Simulation summary

Formula; Symmetry; System; Theory; Remark; Result; experiment
CaIn2; P63/mmc; -; DFT-r2SCAN; -; resistivity ρ at 300 K 30.6 micro-ohm cm; -
Er4UC4; I4/m; -; DFT-r2SCAN; -; "ratio of the two largest principal plasma energies (smaller/larger) 0.44; flat-surface absorptance averaged over the solar spectrum 58 %; visible light transmission (VLT) at 200 nm film thickness 0.00 %; −ε′/ε″ (555 nm) 0.00; R(555 nm) 38 %; reflectance difference between polarizations at 555 nm 3 points"; -
Ga2SnTe; I-42d; -; r2SCAN+rVV10; -; max. principal κL (300 K, BTE, r2SCAN) 9.76 W m-1 K-1; -
wurtzite-stannite Cu2ZnSiSe4; -; -; DFT-r2SCAN; -; max. principal κL (300 K, BTE, r2SCAN) 5.42 W m-1 K-1; -
LiSrBi; Pnma; -; DFT-r2SCAN; -; enthalpy of formation -1.01 eV/atom; -
mullite-type SmMn2O5; -; -; DFT-r2SCAN; -; "shear modulus μ 88 GPa; Young's modulus 228 GPa"; -
hübnerite (MnWO4); -; -; r2SCAN+rVV10; -; "largest site-resolved magnetic moment 4.05 μ_B; saturation magnetic polarisation Js 0.00 T; energy gain of the FM state over the most stable alternative spin configuration -25 meV per magnetic atom"; ordered moment 4.5 μB (wolframite, monoclinic P2/c, for Mn, 9 K, neutron diffraction)
KAlSb4; Pnma; -; derived from AMSET without the carriers' screening of phonons (r2SCAN's bands fitted to HSE06's, with spin-orbit coupling), and from the phonons' Boltzmann equation (r2SCAN+rVV10); -; p-type zT_max at 600 K with κ_lat extrapolated from 300 K 0.683; -
HoWC2; Pnma; -; DFT-r2SCAN; -; "shear modulus μ 127 GPa; Young's modulus 320 GPa"; -
Sc4S3; Pm-3m; -; DFT-r2SCAN; -; magnetic moment 0.00 Bohr magnetons per atom; -
In2AlP3; I-4m2; -; a fit to the RPA's screening (on r2SCAN's bands); -; inverse range of the dielectric screening 1.20 Å⁻¹; -
ordered MgTe0.75Se0.25(114) surface; P-4m2; -; DFT-r2SCAN; -; ionization potential 6.11 eV; -
CdAsP; C2; -; G0W0 with spin-orbit coupling; -; calculated energy gap 1.25 eV; -
Mn5O8; C2/m; -; r2SCAN, with HSE06's ε∞; -; ε(0) 14.9; -
rock-salt PbTe; Fm-3m; -; rev-vdW-DF2; -; "density 8.03 g/cm3; energy relative to competing phases -234 meV/atom"; density 8.16 g/cm³ (300 K)
cubic spinel ZnIn2O4; -; -; HSEsol; -; cell volume per atom 12.4 Å³ per atom; -
NaAlS2; I-42d; bands: hse06, direction: fastest, kelvin: 300, field: 100, length: 50, screening: 0.04; ensemble Monte Carlo (on r2SCAN's valleys corrected by HSE06, with an input set by hand); with an input chosen by hand; "peak drift velocity vp of electrons 1.40 10⁷ cm/s; electric field to reach 90% of the maximum electron drift velocity 57 kV/cm; field strength at which the electron drift velocity vd peaks 83 kV/cm; drop in electron drift velocity from its peak to its value at twice the peak field 20 %; electron drift velocity vd at E = 100 kV/cm 1.37 10⁷ cm/s; ensemble-averaged electron energy at a field strength of 100 kV/cm 0.331 eV"; -
La2OS2; P21/c; -; a fit to the RPA's screening (on r2SCAN's bands); -; inverse range of the dielectric screening 1.32 Å⁻¹; -
MnNiP; Pnma; -; DFT-r2SCAN; -; "width of the hyperbolic energy window 0.00 eV; CIELAB chroma C*ab 4; CIE 1976 lightness (L*) 75; a* -2; b* value 3; minimum ħω_p over polarizations 2.35 eV"; -
HgZn2Te3; Imm2; temperature: 300; DFT-r2SCAN; -; "max. principal κL (300 K, BTE, r2SCAN) 2.60 W m-1 K-1; r2SCAN-BTE orientationally averaged lattice thermal conductivity at 300 K in the isotopically pure limit 2.25 W m-1 K-1; relative weight of four-phonon processes in the scattering of heat-conducting phonons at 300 K (r2SCAN Boltzmann transport) 25.6 %; mean free path above which phonons carry half of the heat at 300 K (Boltzmann transport, r²SCAN) 90.9 nm; BTE-calculated LTC along the a axis at 300 K using r2SCAN 2.01 W m-1 K-1; lattice thermal conductivity along the b axis at 300 K (BTE, r2SCAN) 2.60 W m-1 K-1"; -
ordered Hg0.25Cd0.75Te; P-43m; -; DD-RSH-CAM with spin-orbit coupling; -; calculated energy gap 1.15 eV; Hg0.25Cd0.75Te (alloy, F-43m): optical gap 1.03 eV (film, electrodeposited, annealed at 300 C, optical absorption)
CuTiPS5; P-1; -; DFT-r2SCAN; -; "shear modulus μ 10 GPa; Young's modulus 25 GPa"; -
NbO(AsO4); P4/n; -; DFT-r2SCAN; -; enthalpy of formation -2.11 eV/atom; -
Li2SrAg2(110) surface; P4/mmm; -; DFT-r2SCAN; -; surface energy per unit area 0.60 J m⁻²; -